Simulation summary

alpha-Y2Si2O7 (-0.5% uniaxial strain along [001]) was studied in PBEsol, where its lowest zone-center optical phonon frequency (negative if imaginary) equals 51.22 cm^-1, its average high-frequency dielectric constant equals 3.560 and its long-wavelength index of refraction (isotropic average) equals 1.887. In experiments on unstrained Y2Si2O7 (phase not stated), the refractive index is 1.731 (at 589 nm, least principal value).
Within MS0, Mg6SnO8 in Fm-3m (-1.5% biaxial strain in the (001) plane) (remark: doubtful) is found to have a hole effective mass (harmonic mean over directions) of 1.498 m0.
tetragonal Co4W in #87 was studied in PET-OMat-S (machine-learned potential), where its bulk modulus B equals 213 GPa.
Within HSE06, hexagonal CuZr6Te2 in #189 is found to have a formation energy per atom of -0.6 eV atom⁻¹.
Within PBEsol, tetragonal SrRbCl3 in #127 (remark: doubtful) is found to have a hole effective mass (harmonic mean over directions) of 1.628 m0.
tetragonal AlIr4Ta3 in #123 was studied in PBEsol+SOC, where its calculated bandgap energy equals 0.0 eV.
Within PET-OMat-S+D3(BJ) (machine-learned potential), vacancy-ordered double perovskite Rb2PdBr6 in Fm-3m is found to have a volume of 31 Å3/atom. When it is measured, the volume is 27.94 Å³/atom (diffraction).
Within HSE06, AuZn5 in P-62m (remark: doubtful: it includes the strain energy of another functional's geometry) is found to have a formation energy per atom of -0.1 eV atom⁻¹.
Within PBEsol, orthorhombic AlAgS2 in #33 (+1.5% uniaxial strain along [001]) (remark: doubtful) is found to have a hole effective mass (harmonic mean over directions) of 0.735 m0.
Within MACE-MPA-0 (machine-learned potential), orthorhombic Co5PtMo2 in #38 is found to have a lowest zone-center optical phonon frequency (negative if imaginary) of 104.7 cm^-1.
Within optB88-vdW, cubic NbSi in #216 (remark: doubtful: it includes the strain energy of another functional's geometry) is found to have a formation energy per atom of 0.9 eV atom⁻¹.
Within r2SCAN, NaCl-type CdSe (+0.75% uniaxial strain along [001]) is found to have a density of 6.873 g cm⁻³, a mean nearest-neighbor separation of 2.840 Å, a shortest Cd–neighbor distance in the first coordination shell of 2.840 Å, a distance from Cd to its farthest first-shell neighbor of 2.867 Å and a mean strain normal to the load axis of -0.203 %. As measured, unstrained CdSe (hexagonal, P63mc) has a density of 5.655 g/cm³ (single crystal, 298 K).
trigonal YIn3Sc2N6 in #156 was studied in N12, where its volume equals 12 Å3/atom.
orthorhombic CuMo2Nb3 in #65 was studied in r2SCAN, where its density of states within about 0.4 eV of the Fermi energy equals 0.750 states/eV per atom.
Within r2SCAN, tetragonal CuTa in #123 is found to have an optical reflectance for 589 nm light of 51.41 %, a refractive index at 589 nm of 2.351, a k (589 nm) of 2.850, a refractive index at 193 nm of 1.788 and a k (193 nm) of 1.996.
rhombohedral InTiF6 in #166 was studied in optPBE-vdW, where its net spin moment equals 0.0 Bohr magnetons per atom.
Within HSE06@PBE, scheelite-type CaSeO4 is found to have a calculated bandgap energy of 5.5 eV.
Within rVV10, triclinic C13H12N2O2 in #2 is found to have a volume of 9 Å3/atom. Experimentally, it has a volume of 10.06 Å³/atom (298 K, diffraction).
cubic Al2U in #227 was studied in r2SCAN, where its density of states within about 0.2 eV of the Fermi energy equals 1.368 states/eV per atom, its near-E_F spin polarization equals 57.22 % and its max. atomic spin moment m_s equals 2.535 μB.
Within r2SCAN, Zn4HfGeO8 in C2/m is found to have a hole effective mass (harmonic mean over directions) of 1.917 m0 and a 50th-percentile optical transition energy of 9.744 eV.
Within optPBE-vdW, In2Ga2PSb3 in R-3m is found to have a volume of 25 Å3/atom.
Within BLYP+D3, monoclinic C3H9ClSi in #11 (at 1.5 GPa) (remark: doubtful) is found to have a hole effective mass (harmonic mean over directions) of 1.814 m0.
h-ZrRuP in P-62m (+1% biaxial strain in the (11-20) plane) was studied in r2SCAN, where its ε_⊥ (normal to the (11-20) plane) equals -0.852 %.
IrNi2Si4 in R-3m was studied in vdW-DF-cx, where its density of states within about 0.2 eV of the Fermi energy equals 0.306 states/eV per atom.